formula  space group  system  theory  remark  result  observed
marcasite-type RuAs2  Pnnm  +0.8% biaxial strain in the (001) plane  GGA-PBEsol  -  V/N 17 Å³/atom  unstrained RuAs2 (Pnnm): volume = 16.61 Å³/atom (diffraction)
Cu2PbO2  C2/c  -  r2SCAN meta-GGA  -  lattice parameter a 8.146 angstrom; unit-cell parameter b 8.340 angstrom; unit-cell parameter c 6.005 angstrom; density 8.073 g/cc; mean nearest-neighbor separation 1.935 angstrom; β (conventional cell) 132.4 °  a = 8.223, b = 8.289, c = 6.015 Å (diffraction, on the paper's own axes)
WMo<sub>2</sub>N<sub>3</sub>  Cmc2<sub>1</sub>  -  r2SCAN meta-GGA  -  V/N 10 Å³/atom  -
MgZnO2  Cm  -  MACE-MPA-0 (machine-learned potential)  -  ΔH<sub>f</sub> -2.2 eV atom⁻¹  -
ZnCdTe<sub>2</sub>  P-4m2  -  bond-order (force field)  without LO-TO splitting  highest Γ-point phonon frequency 236 cm^-1  -
FePd3  Pmmm  -  PET-OMat-S (machine-learned potential)  -  V/N 15 Å³/atom  -
Ba<sub>2</sub>CuO<sub>2</sub>Cl  R-3m  +2% biaxial strain in the (0001) plane  GGA-PBEsol  -  lattice parameter a 4.317 angstrom; unit-cell parameter c 27.55 angstrom; density 4.544 g/cc; mean nearest-neighbor separation 2.302 angstrom; minimum distance from Cl to its nearest neighbors 3.297 angstrom; largest Cl–ligand distance in the first coordination shell 3.297 angstrom  unstrained Ba2CuO2Cl (R-3m): a = 4.264, c = 28.57 Å (X-ray diffraction)
Sc<sub>5</sub>Al<sub>2</sub>N<sub>7</sub>  C2/m  -  PET-OMAD-S (machine-learned potential)  -  Hill-averaged shear modulus G<sub>H</sub> 155.9 GPa; VRH-averaged elastic modulus E 375.3 GPa  -
Ru<sub>3</sub>RhN  Pm-3m  -  GGA-PBE  -  lowest optical-branch frequency at the BZ center (negative for an imaginary mode) -185.7 cm^-1  -
Sn4AsF4Cl  Cm  at 3 GPa  rev-vdW-DF2  -  V/N 19 Å³/atom  -
Cd4HgS5  P63mc  -  GGA-PBEsol  -  conduction-band effective mass 0.08 m₀  -
InB3N3As  Pmm2  -  MS2  doubtful  conduction-band effective mass 0.63 m₀  -
tetranickel nitride (Ni<sub>4</sub>N)  P-43m  -  PET-OMat-S (machine-learned potential)  -  V/N 11 Å³/atom  -
ScInGa<sub>2</sub>O<sub>6</sub>  R3  -1.5% biaxial strain in the (0001) plane, other dimensions held  PET-OMAD-S (machine-learned potential)  -  strain energy per atom 7.520 meV atom⁻¹; mean biaxial stress (tension positive) -7.683 GPa  -
niobium(IV) telluride (NbTe<sub>2</sub>)  P6<sub>3</sub>/mmc  -  PET-OMAD-S (machine-learned potential)  doubtful: it includes the strain energy of another functional's geometry  E − E_1T -20.97 meV atom⁻¹  -
In<sub>4</sub>PAs<sub>2</sub>Sb  R3m  -2.25% biaxial strain in the (0001) plane, other dimensions held  PET-OMat-S (machine-learned potential)  -  strain energy per atom 10.97 meV atom⁻¹; mean biaxial stress (tension positive) -2.703 GPa  -
YIn2N3  C2/c  -  PET-OMat-S (machine-learned potential)  -  V/N 14 Å³/atom  -
CsCuO<sub>2</sub>  Cmcm  -0.75% biaxial strain in the (001) plane  GGA-PBEsol  -  theoretical E<sub>g</sub> 0.9 eV  -
Zr<sub>3</sub>GeO<sub>8</sub>  C2/m  on the lattice of Sn3GeO8  MS2  -  conduction-band effective mass 0.64 m₀  -
Li<sub>2</sub>NbBiO<sub>6</sub>  R3  -3% biaxial strain in the (0001) plane, other dimensions held  PBE0@PBE  -  theoretical E<sub>g</sub> 3.7 eV  -
Ga<sub>3</sub>Al<sub>3</sub>P<sub>4</sub>As<sub>2</sub>  Pmm2  -1% uniaxial strain along [010]  GFN1-xTB (tight binding)  -  V/N 22 Å³/atom  -
WCrO6  P4/mmm  -  GGA-PBEsol  -  density 5.383 g/cc; mean nearest-neighbor separation 1.834 angstrom; lattice parameter a 3.727 angstrom; unit-cell parameter c 7.371 angstrom; mean Cr-site bond distance (CN = 6) 1.837 angstrom  -
Mg<sub>2</sub>SnSiP<sub>4</sub>  C2  -  MACE-MPA-0 (machine-learned potential)  -  V/N 23 Å³/atom  -
rock-salt NaCl  Fm-3m  -  r²SCAN+D3(BJ)  -  V/N 21 Å³/atom  volume = 22.19 Å³/atom (diffraction)